| Formula | Space group | System | Theory | Remark | Result | experiment |
|---|---|---|---|---|---|---|
| MAX-phase GaTa2C | - | +2.4% uniaxial strain along [1-100], other dimensions held | GGA-PBEsol | without LO-TO splitting | highest Γ-point phonon frequency 681 cm⁻¹ | - |
| hexagonal Sc2GeSe | P6_3/mmc | on the lattice of Sc2GeTe | GGA-PBEsol | without LO-TO splitting | highest Γ-point phonon frequency 260 cm⁻¹ | - |
| monoclinic ZnNaRbS2 | C2/c | - | DSH | - | calculated minimum direct band gap 4.543 eV | - |
| cubic RuNbAs | F-43m | - | AK13 | - | directionally averaged hole effective mass (harmonic mean) 0.651 m0 | - |
| RbCdGaBr6 | P312 | - | r²SCAN | - | average volume per atom 35.3 Å3/atom | - |
| cubic Y2CaO4 | Fd-3m | - | r²SCAN | - | mean electronic dielectric constant ε∞ 3.474; zero-frequency electronic refractive index (directional average) 1.864; linear birefringence (e-ray index minus o-ray index) 0.000 | - |
| monoclinic ThOI2 | Cm | - | HSE06+D3(BJ) | - | average volume per atom 27.3 Å3/atom | - |
| PbAl2HfSe6 | R-3 | - | GGA-PBEsol | doubtful | directionally averaged hole effective mass (harmonic mean) 0.330 m0 | - |
| tetragonal Cd2TeO | P-4m2 | - | r²SCAN | - | average volume per atom 23.8 Å3/atom | - |
| tetragonal SnHf3Ba4O12 | P4/mmm | - | GGA-PBEsol | without LO-TO splitting | highest Γ-point phonon frequency 733 cm⁻¹ | - |
| orthorhombic Ag2YbSi2 | Fmmm | - | HSE06 | - | DOS within ~0.4 eV of EF 0.259 states/eV per atom | - |
| NbCoCu4 | F-43m | - | HSE06 | - | DOS within ~0.2 eV of EF 0.158 states/eV per atom; shear modulus (VRH average) 52.71 GPa; polycrystalline Young's modulus (Hill) 144.0 GPa; elastic constant C11 293.8 GPa; elastic constant C12 121.2 GPa; elastic constant C44 37.46 GPa | - |
| triclinic SnAl2Si3O11 | P1 | - | HSE06+D3(BJ) | - | electron effective mass m* 0.68 m0 | - |
| monoclinic Lu4N2TeSSe | Cm | - | r²SCAN | doubtful | directionally averaged hole effective mass (harmonic mean) 0.438 m0 | - |
| orthorhombic SiGe2 | Pnnm | - | PET-OMat-S (machine-learned potential) | - | average volume per atom 18.7 Å3/atom | - |
| PtSeTe | P-3m1 | - | rVV10 | - | average volume per atom 24.0 Å3/atom | - |
| rhombohedral Zn2Cd3S4Se | R3m | - | GGA-PBEsol | - | average volume per atom 23.0 Å3/atom | - |
| tetragonal Al3Ga2As5 | I-4m2 | - | PET-MAD-S 1.6 (machine-learned potential) | - | average volume per atom 22.9 Å3/atom | - |
| orthorhombic AlGaB2Sb4 | Pmm2 | +3% biaxial strain in the (001) plane, other dimensions held | PET-OMat-S (machine-learned potential) | without LO-TO splitting | highest Γ-point phonon frequency 471 cm⁻¹ | - |
| Fe2Co2Al | R-3m | - | PET-OMat-S (machine-learned potential) | - | E_f -0.24 eV/atom | - |
| orthorhombic B2S3 (diboron trisulfide) | Cmc2_1 | +1% uniaxial strain along [100], other dimensions held | r²SCAN | - | min. optical phonon freq. at Γ (imag. as negative) 160.2 cm⁻¹; mean electronic dielectric constant ε∞ 6.650; zero-frequency electronic refractive index (directional average) 2.579 | - |
| tetragonal AgPd2W | P4/mmm | -0.75% biaxial strain in the (001) plane | r²SCAN | - | relative change in the (001) interplanar spacing 0.883 % | - |
| cubic SnSr6SiO2 | Fm-3m | - | MACE-MPA-0 (machine-learned potential) | - | shear modulus (VRH average) 36.22 GPa; polycrystalline Young's modulus (Hill) 86.14 GPa; highest Gamma-point phonon wavenumber of the calculated cell 299.7 cm⁻¹; Poisson's ratio from the Hill-averaged bulk and shear moduli 0.189; longitudinal sound velocity vl (polycrystalline) 4.637 km/s; transverse elastic wave velocity in the polycrystal 2.871 km/s | - |
| cubic CuMoNbZr | F-43m | - | optB88-vdW | - | DOS within ~0.2 eV of EF 0.881 states/eV per atom; average band velocity magnitude at EF 3.802 10⁵ m/s | - |
| monoclinic ZnCd2MgSO3 | Pm | +0.8% uniaxial strain along [010] | SevenNet-0 (machine-learned potential) | - | average volume per atom 16.5 Å3/atom | - |
| K2NiF4-type ZrBa2O4 | - | -4.5% biaxial strain in the (001) plane | GGA-PBEsol | - | min. optical phonon freq. at Γ (imag. as negative) 93.69 cm⁻¹; mean electronic dielectric constant ε∞ 4.612; zero-frequency electronic refractive index (directional average) 2.147; linear birefringence (e-ray index minus o-ray index) -0.010 | - |
| LiSn2I5 | C2 | +1% uniaxial strain along [100] | GGA-PBEsol | without LO-TO splitting | highest Γ-point phonon frequency 218 cm⁻¹ | - |
| NaGeAs | R3m | - | vdW-DF | - | min. optical phonon freq. at Γ (imag. as negative) 87.59 cm⁻¹ | - |
| monoclinic MgSrPO4F | C2/c | - | HSE06 | doubtful | directionally averaged hole effective mass (harmonic mean) 2.647 m0 | - |
| wolframite-type magnesium tungsten oxide | P2/c | +2% biaxial strain in the (001) plane | PET-OMAD-S (machine-learned potential) | without LO-TO splitting | highest Γ-point phonon frequency 879 cm⁻¹ | unstrained MgWO4 (P2/c): highest zone-centre phonon = 917 cm⁻¹ (Raman spectroscopy) |
| K2SeO3 | P-3m1 | - | LDA | doubtful: it includes the strain energy of another functional's geometry | E_f -1.73 eV/atom | K2SeO3 (phase not stated): formation enthalpy = -979.5 kJ/mol (298 K) |
| SrSc2In3 | P4/mmm | - | GGA-PBEsol | - | DOS within ~0.2 eV of EF 0.721 states/eV per atom; free-carrier plasma energy averaged over all directions 3.095 eV; basal-plane Drude plasma energy ħω_p 3.516 eV; Drude plasma energy ħω_p along the c axis 2.005 eV; bulk resistivity × MFP, directional mean 22.04 10⁻¹⁶ Ω m²; in-plane ρλ product 16.89 10⁻¹⁶ Ω m² | - |